DFT results

Task: estimate the r2SCAN meta-GGA result for Zr3C2Bi (P63/mmc).
Answer: atomic volume 16.8 A^3/atom

Task: estimate the r2SCAN+U result for Li5Fe3Sb2O10 (P1).
Answer: atomic volume 10.3 A^3/atom

Q: What does r2SCAN meta-GGA give for Y6Se2S (P21/c)?
A: The atomic volume is 26.4 A^3/atom.

Task: estimate the r2SCAN meta-GGA result for BaPtTeO6 (P312).
Answer: atomic volume 15.5 A^3/atom

Task: estimate the r2SCAN meta-GGA result for Y2NiGaSi5 (Amm2).
Answer: atomic volume 18.0 A^3/atom

Q: What does r2SCAN meta-GGA give for 2H delafossite AuAlO2?
A: The atomic volume is 11.1 A^3/atom.

Q: What does r2SCAN meta-GGA give for quicklime?
A: The atomic volume is 13.8 A^3/atom.
In the lab, it shows a volume of 13.92 Å³/atom (300 K, diffraction).

Task: estimate the r2SCAN meta-GGA result for ordered ZnSnSb0.5P1.5 (P2221).
Answer: atomic volume 24.6 A^3/atom

Q: What does r2SCAN meta-GGA give for ZrSnO3 (R-3c)?
A: The atomic volume is 13.9 A^3/atom.

Task: estimate the rev-vdW-DF2 result for GaSiTe (R-3m).
Answer: atomic volume 26.9 A^3/atom

Q: What does r2SCAN meta-GGA give for tetragonal β-bismuth(III) oxide?
A: The atomic volume is 17.4 A^3/atom.
In experiments on it, the volume is 16.88 Å³/atom (diffraction).

Q: What does r2SCAN+U+rVV10 give for KCuO (I4/mmm)?
A: The atomic volume is 19.1 A^3/atom.
When it is measured, the volume is 19.82 Å³/atom (diffraction).

Task: estimate the r2SCAN meta-GGA result for Sr9Sn3O2 (P-3m1).
Answer: atomic volume 30.6 A^3/atom

Q: What does r2SCAN meta-GGA give for Zr2Ta2C3 (C2/m)?
A: The atomic volume is 13.5 A^3/atom.

Task: estimate the r2SCAN meta-GGA result for Li4ReO5 (I4/m).
Answer: atomic volume 8.6 A^3/atom

Task: estimate the HSE06+D3 result for As2S3O12 (P21/c).
Answer: atomic volume 13.8 A^3/atom
When it is measured, the volume is 14.04 Å³/atom (diffraction).

Task: estimate the r2SCAN meta-GGA result for Hf2Zr2C3O (C2/m).
Answer: atomic volume 12.6 A^3/atom

Task: estimate the r2SCAN meta-GGA result for SmScO3 (Pnma).
Answer: atomic volume 12.7 A^3/atom
Measurements on it find a volume of 12.70 Å³/atom (diffraction).

Q: What does r2SCAN+rVV10 give for PdSnSe2 (R-3m)?
A: The atomic volume is 21.0 A^3/atom.

Q: What does r2SCAN+rVV10 give for magnesium metaborate (Pbcn)?
A: The atomic volume is 9.5 A^3/atom.

Q: What does r2SCAN meta-GGA give for palmierite-type strontium phosphate?
A: The atomic volume is 12.8 A^3/atom.
Experimentally, Sr3(PO4)2 (R-3m) has a volume of 12.69 Å³/atom (diffraction).

Q: What does r2SCAN+U give for Fe10O11 (P-1)?
A: The atomic volume is 10.4 A^3/atom.

Task: estimate the r2SCAN meta-GGA result for Cu3Se2S (Cmcm).
Answer: atomic volume 18.5 A^3/atom

Task: estimate the r2SCAN+U result for PbMn4O8 (C2/m).
Answer: atomic volume 11.2 A^3/atom

Task: estimate the r2SCAN meta-GGA result for Sm2NiAs2 (P63/mmc).
Answer: atomic volume 21.8 A^3/atom

Q: What does r2SCAN meta-GGA give for Y5TeS5 (C2/m)?
A: The atomic volume is 24.6 A^3/atom.

Q: What does r2SCAN meta-GGA give for Pt2GeO6 (P42/mnm)?
A: The atomic volume is 10.3 A^3/atom.

Task: estimate the HSE06 hybrid DFT result for hexagonal tungsten disilicide (P6222).
Answer: atomic volume 13.3 A^3/atom
Measurements on WSi2 (I4/mmm) find a volume of 13.48 Å³/atom (diffraction).

Q: What does r2SCAN meta-GGA give for Cr3Si-type V3As?
A: The atomic volume is 13.1 A^3/atom.

Q: What does r2SCAN+rVV10 give for KBaPSe4 (Pnma)?
A: The atomic volume is 30.9 A^3/atom.
Experimentally, it has a volume of 30.97 Å³/atom (diffraction).

Q: What does PBE0 give for α-cesium chloride (Pm-3m)?
A: The atomic volume is 36.2 A^3/atom.
In the lab, it shows a volume of 34.84 Å³/atom (diffraction).

Task: estimate the r2SCAN+rVV10 result for Pr3SbO3 (C2/m).
Answer: atomic volume 21.4 A^3/atom